Formula	Space group	Case	Theory	Remark	Theoretical energy band gap [eV]	lab value
PbSnIn₂Au₈Sb₄	Cmmm	sheared by +4.5% between the [100] and [010] axes	HSE	-	0.00	-
TiNiSb₂O₈	Cmmm	-	PBEsol+DMFT	-	2.37	-
NbTl₃P₂Cl₂	Fmm2	-	r2SCAN+rVV10	-	1.09	-
hexagonal FeGe	-	+2.4% [112̄0] uniaxial strain, lateral dimensions fixed	PBEsol+DMFT	-	0.00	unstrained FeGe (hexagonal kagome (CoSn type), P6/mmm): band gap = 0 eV (metallic, no gap)
Pt₅Ge	C2/m	-	MS-PBEl	-	0.00	-
ZrHfCd₂N₄	Imma	Imma-type order, 62% pairs of dissimilar atoms	HISS+SOC	doubtful	0.61	-
PbWO4	I41/amd	-	r²SCAN	-	3.94	PbWO4 (scheelite, I41/a): band gap = 3.9 eV
InBPAs	R3m	in the unit cell of GaBPAs	HSE	-	0.00	-